Computed values

- zinc-blende CdTe (F-43m), under biaxial strain of +1.5% in the (001) plane: DFT (r2SCAN) calculated density 5.601 g/cm^3, mean nearest-neighbour (NN) spacing 2.849 Å, shortest Te nearest-neighbour distance 2.849 Å, longest Te bond length in the first coordination shell 2.849 Å, (001) out-of-plane strain -2.064 % [expt.: unstrained CdTe (cubic, F-43m): density = 5.86 g/cm³]
- CrO3 (Ama2), +1% uniaxial strain along [100]: optB88-vdW calculated smallest valence-to-conduction band gap at the same k-point 1.879 eV [expt.: unstrained CrO3 (Ama2): optical gap = 2.0 eV (crystalline)]
- orthorhombic Hf2ZrSiO8 (Pmm2): DFT (PBEsol) mean atomic volume 10.5 Å3/atom
- monoclinic ordered Cd0.75Hg0.25O (C2/m): PBE+D3(BJ) (remark: doubtful: it includes the strain energy of another functional's geometry) formation energy per atom -0.86 eV/atom
- LaLuO3 (R-3c), at 12 GPa: HSE06@PBE calculated energy gap 6.42 eV [expt.: LaLuO3 (Pnma): optical gap = 5.6 eV (at an unstated temperature, on a single crystal)]
- cubic ordered Sn0.5Ge0.5 (F-43m): DFT (PBE) calculated density 5.296 g/cm^3, mean nearest-neighbour (NN) spacing 2.691 Å, length of lattice vector a 6.214 Å, minimum distance from Sn to any other atom 2.691 Å
- rhombohedral SrHgBr3 (R3c): DFT (PBEsol) lowest Γ-point phonon frequency excluding acoustic modes (imaginary reported as negative) -103.3 1/cm
- hexagonal B2NAs (P-6m2): DFT (LDA) me* 0.09 m_0
- Zn3S2Se (Imm2): DFT (PBEsol) mean atomic volume 20.2 Å3/atom
- hexagonal VNb5N6 (P-6m2): DFT (r2SCAN) density of states within about 0.4 eV of the Fermi energy 0.239 states/eV per atom
- CuPt-ordered InGaAs2 (R3m), +1.5% biaxial strain in the (0001) plane: PBE+D3(BJ) strain energy per atom 4.426 meV/atom, average in-plane stress (tensile positive) 1.782 GPa
- tetragonal Mn9PtNi2 (P4/mmm): DFT (PBEsol) (remark: not the ground state; doubtful) density of states within about 0.4 eV of the Fermi energy 1.411 states/eV per atom, spin polarisation near the Fermi level 8.44 %, largest on-site spin moment 0.433 Bohr magnetons
- hexagonal SrIn2As2 (P63/mmc), -2.4% [11-20] uniaxial strain: DFT (r2SCAN) (remark: without LO-TO splitting) highest phonon wavenumber at q = 0 (without LO–TO splitting) 213 1/cm
- monoclinic Mg3Al2N4 (C2/c), under biaxial strain of -2.25% in the (010) plane: DFT (PBEsol) static relative permittivity 14.9
- orthorhombic TiTaSiGe (Pmm2): PET-OMAD-S (machine-learned potential) lowest Γ-point phonon frequency excluding acoustic modes (imaginary reported as negative) 65.34 1/cm
- hexagonal Ta2Hf3Si (P63/mmc): DFT (LDA) density of states within about 0.4 eV of the Fermi energy 0.827 states/eV per atom
- Co3Fe (P4/mmm), on the lattice of Pt3Fe: DFT (PBE) mean nearest-neighbour (NN) spacing 2.737 Å, average nearest-neighbor distance at the 12-coordinate Co site 2.763 Å
- cubic GdNiSb (F-43m): DFT (r2SCAN) (remark: without LO-TO splitting) highest phonon wavenumber at q = 0 (without LO–TO splitting) 164 1/cm
- rhombohedral CsBiF6 (R-3), under biaxial strain of +1% in the (0001) plane: DFT (PBE) length of lattice vector a 8.330 Å, calculated density 4.478 g/cm^3, mean nearest-neighbour (NN) spacing 2.189 Å, shortest F nearest-neighbour distance 2.041 Å, longest F bond length in the first coordination shell 2.041 Å, (0001) out-of-plane strain -0.351 % [expt.: unstrained CsBiF6 (R-3): a = 7.93, c = 8.27 Å (powder)]
- HfSSe (C2/m), +1.5% shear strain between [010] and [001]: GW (G0W0 from PBE) calculated smallest valence-to-conduction band gap at the same k-point 1.156 eV
- trigonal Cu2AlGaO4 (P-3m1), -3% biaxial strain in (0001), no Poisson relaxation: DFT (PBE) mean nearest-neighbour (NN) spacing 1.879 Å, shortest Al nearest-neighbour distance 1.912 Å, longest Al bond length in the first coordination shell 1.912 Å
- monoclinic LiCrO2 (C2/m): hybrid DFT (HSE06) largest on-site spin moment 2.454 Bohr magnetons [expt.: LiCrO2 (R-3m): ordered moment = 2.68 μB (for Cr, neutron diffraction)]
- cubic Hf4CN3 (Pm-3m): MACE-MPA-0 (machine-learned potential) polycrystalline longitudinal sound velocity 6.285 km s⁻¹, vt (polycrystal) 3.594 km s⁻¹, elastic-constant Debye temperature TD 523.2 K
- orthorhombic VNbO4 (Pmma): r2SCAN+D3(BJ)-ATM net spin moment 0.27 μ_B/atom